[GGA-PBEsol] Se3W (Pm-3m): volume = 29.2 Å³ per atom
[PBE0@PBE] ClNZr, sheet: electron affinity = 3.92 eV
[PET-OMat-S (machine-learned potential)] AlCl3, sheet, both in-plane lattice constants changed by +3%: lowest optical phonon at the zone centre (negative if imaginary) = 97.77 cm⁻¹
[LDA+U] Bi2FeO6Sc (R3) (remark: not the ground state): hole mass (harmonic mean over directions) = 1.441 m_e, largest spin moment on one atom = 4.074 μB
[rSCAN] FK (Fm-3m), at 7.5 GPa: mean electron effective mass = 0.52 electron masses
[GGA-PBEsol] CsAgCl2 (Cmcm): volume = 28.6 Å³ per atom [observed: volume = 29.84 Å³/atom (diffraction)]
[GGA-PBE] Al2N7Sc5 (R-3m), -1% uniaxial deformation along [0001]: lattice constant a = 3.124 Å, lattice constant c = 52.62 Å, density = 4.221 g/cm³, mean distance to the nearest neighbour = 2.182 Å, shortest distance from Sc to its first shell of neighbours = 2.225 Å, longest distance from Sc to its first shell of neighbours = 2.228 Å
[EAM (force field)] CuTa (R-3m): lowest optical phonon at the zone centre (negative if imaginary) = 73.14 cm⁻¹
[MACE-MPA-0 (machine-learned potential)] O6PbRu2Sr (I-42m): lowest optical phonon at the zone centre (negative if imaginary) = -86.41 cm⁻¹
[PBE+D3(BJ)] HfPtTe4 (P2/m): lattice constant a = 6.085 Å, lattice constant b = 3.996 Å, lattice constant c = 6.678 Å, density = 9.042 g/cm³, mean distance to the nearest neighbour = 2.771 Å, β of the conventional cell = 91.15 °
[GFN1-xTB (tight binding)] 3C-CSi, -3% uniaxial deformation along [110]: energy relative to the unstrained cell = 11.56 meV/atom, uniaxial stress, positive in tension = -11.03 GPa
[GGA-PBEsol] AuB2Co (Amm2): lattice constant a = 3.011 Å, lattice constant b = 3.122 Å, density = 11.70 g/cm³, mean distance to the nearest neighbour = 1.917 Å
[GGA-PBE] TiSiO4 (F-43m): mean electron effective mass = 3.86 electron masses
[GGA-PBEsol] Ge2Sb2S5, sheet: ionization potential = 5.45 eV
[r²SCAN] Cr3OSn (P-4m2): net magnetic moment = 0.00 μB per atom
[GGA-PBEsol] V2CN (P-3m1), -2% uniaxial strain along [0001]: net magnetic moment = 0.14 μB per atom
[vdW-DF-cx] SeTe3VW (P3m1), lattice parameters set to WMoSeTe3 values: net magnetic moment = 0.14 μB per atom
[GGA-PBEsol] GaS, sheet: ionization potential = 6.25 eV
[GGA-PBEsol] AgLiNb2O6 (R32), uniaxially strained by +2% along [0001], zero transverse strain: energy relative to the unstrained cell = 3.165 meV/atom, uniaxial stress, positive in tension = 5.070 GPa
[HSE] InN3ScY (P3m1), +1.5% (0001) biaxial strain: calculated band gap = 2.30 eV
[r²SCAN] Na6AsPO8 (P23), at 2.5 GPa: volume = 12.7 Å³ per atom
[r²SCAN] NbO4Ti (I-4m2), -0.8% uniaxial deformation along [110]: volume = 12.4 Å³ per atom
[GGA-PBEsol] CsCl-type SiCo (Pm-3m): net magnetic moment = 0.24 μB per atom
[GGA-PBEsol] Li2TaNbO6 (Pmm2) (remark: doubtful): hole mass (harmonic mean over directions) = 1.681 m_e